DFT results

With HSE06, we obtain for trigonal Se in P3221 a theoretical smallest direct gap of 1.179 eV. Experimentally, it has a smallest direct gap of 1.95 eV (at an unstated temperature).